Simulation summary

Experimentally, Sb2Se3 (Pnma) has a bulk modulus of 32.7 GPa (powder, pressure-volume equation of state). We ran DFT-LDA on rhombohedral antimony triselenide and found that its K0 is 48 GPa.